Simulation summary

| Crystal | Symmetry | Case | Method | Remark | Result | measured |
|---|---|---|---|---|---|---|
| CrMoCN | P3m1, No. 156 | -1% equibiaxial strain in (0001) | PBEsol | - | magnetic moment per atom 0.19 μ_B/atom | - |
| WCoCuAl | P4mm | - | LDA | - | calculated bandgap energy 0.00 eV | - |
| MgZnHf2O6 | R3, No. 146 | - | HSE06@PBE | - | calculated bandgap energy 6.35 eV | - |
| Ba2YTaO6 | P4/mmm, No. 123 | - | HSEsol | - | calculated bandgap energy 4.01 eV | Ba2YTaO6 (Fm-3m): band gap = 4.6 eV (powder, diffuse reflectance) |
| VNbCN | P3m1, No. 156 | - | PBE | - | atomic volume 9.9 Å^3/atom | - |
| GaAlS3 | Pmn21, No. 31 | - | PBEsol | - | effective mass of electrons 0.32 m_e | - |
| Mo5Ag2 | Fmmm | - | r2SCAN | - | atomic volume 16.1 Å^3/atom | - |
| CrFeHgZn | P4mm, No. 99 | under an applied pressure of 6 GPa | PBEsol | not the ground state | DOS within ~0.2 eV of EF 0.820 states/eV per atom; Fermi velocity averaged over the Fermi surface 2.049 10⁵ m/s; spin polarization around the Fermi energy -48.01 %; maximum site-projected spin moment 2.731 Bohr magnetons | - |
| RuCoCu4Al6 | P2/m | - | LDA | - | atomic volume 13.2 Å^3/atom | - |
| rock salt InN | Fm-3m, No. 225 | -2.25% equibiaxial strain in (001), other strain components zero | PBE | without LO-TO splitting | ω_max(Γ) 319 cm⁻¹ | InN (F-43m): highest zone-centre phonon = 457 cm⁻¹ (film, Raman scattering) |
| HfZr3O8 | R-3m, No. 166 | - | PBE | - | direction-averaged hole mass mh (harmonic mean) 0.716 m_e | - |
| In4Al3P7 | R3m | - | GFN1-xTB (tight binding) | - | shear modulus (VRH average) 28.27 GPa; E_VRH 74.58 GPa; elastic stiffness c11 109.0 GPa; elastic stiffness c12 50.10 GPa; elastic stiffness c13 44.32 GPa; elastic stiffness c33 122.9 GPa | - |
| diamond cubic Si | Fd-3m, No. 227 | - | PBE0 | - | calculated bandgap energy 1.95 eV | band gap = 1.1 eV (diamond cubic) |
| WCoAl2 | P4/mmm, No. 123 | - | PBE | - | DOS within ~0.2 eV of EF 0.524 states/eV per atom; Fermi velocity averaged over the Fermi surface 4.220 10⁵ m/s | - |
| 1T-WS2 | - | - | AM05 | doubtful: it includes the strain energy of another functional's geometry | ΔHf -0.67 eV per atom | WS2 (hexagonal, P63/mmc): formation enthalpy = -259.4 kJ/mol (298 K) |
| Li2Pt | P6/mmm | - | r2SCAN | doubtful | DOS within ~0.2 eV of EF 0.218 states/eV per atom | - |
| tetragonal Sr2MgWO6 | - | - | LDA | - | minimum optical phonon frequency ω_min at the Γ point (imaginary modes negative) 52.10 cm⁻¹ | - |
| PrBi2O4I | P4/mmm, No. 123 | +0.5% [100] uniaxial strain | PBEsol | - | atomic volume 18.5 Å^3/atom | unstrained PrBi2O4I (P4/mmm): volume = 18.94 Å³/atom (diffraction) |
| Li12Au4SO11 | Amm2 | +1.5% uniaxial strain along [010] | PBEsol | - | strain-induced change in total energy 0.730 meV/atom; uniaxial stress (tension positive) 1.421 GPa | - |
| WSnSe4 | P-6m2, No. 187 | -2.4% equibiaxial strain in (0001) | PBE | - | DOS within ~0.2 eV of EF 0.430 states/eV per atom | - |
| tetragonal perovskite BaTiO3 | - | -0.5% equibiaxial strain in (100) | r2SCAN | - | atomic volume 12.9 Å^3/atom | unstrained BaTiO3 (P4mm): volume = 12.81 Å³/atom (298 K, diffraction) |
| cubic Cs2AgSbCl6 | - | +3% equibiaxial strain in (001), other strain components zero | PBE | - | strain-induced change in total energy 8.990 meV/atom; mean in-plane stress (negative in compression) 1.340 GPa | - |
| NbVO4 | I-4m2, No. 119 | under an applied pressure of 5 GPa | PBEsol | - | a-axis length 3.881 angstrom; cell length c 9.018 angstrom; crystal density 5.082 g/cm³; average nearest-neighbor distance ⟨dNN⟩ 1.958 angstrom; avg. NN distance at the Nb site (6 neighbors) 1.973 angstrom | - |
| half-Heusler ZrCoBi | - | +0.75% [110] uniaxial strain | LDA | - | minimum optical phonon frequency ω_min at the Γ point (imaginary modes negative) 185.5 cm⁻¹ | - |
| Hf3N2 | R3m, No. 160 | - | PBEsol | - | ΔHf -1.54 eV per atom | - |
| LuNiFeO4 | R3m | -2% biaxial strain in the (0001) plane | PBE | - | DOS within ~0.2 eV of EF 0.568 states/eV per atom; spin polarization around the Fermi energy -81.36 %; maximum site-projected spin moment 2.611 Bohr magnetons; strain-induced change in total energy 6.569 meV/atom; mean in-plane stress (negative in compression) -4.665 GPa | - |
| AgCuGa2Se4 | I-4 | - | HSE06 | - | calculated bandgap energy 1.30 eV | - |
| 4H-GeC | - | - | GW (G₀W₀@PBE) | - | calculated bandgap energy 2.83 eV | - |
| Pd4V2Si3 | Amm2, No. 38 | - | r2SCAN | - | calculated bandgap energy 0.00 eV | - |
| Ge2Bi2Te5 | R3m, No. 160 | +1.5% equibiaxial strain in (0001) | LDA | - | strain-induced change in total energy 3.412 meV/atom; mean in-plane stress (negative in compression) 1.179 GPa | - |
| scheelite SrWO4 | I41/a | at 8 GPa | PBE | - | change in cell volume -9.567 % | - |
| Sr2MnOF6 | Cc, No. 9 | - | PBE+U | - | magnetic moment per atom 0.30 μ_B/atom | - |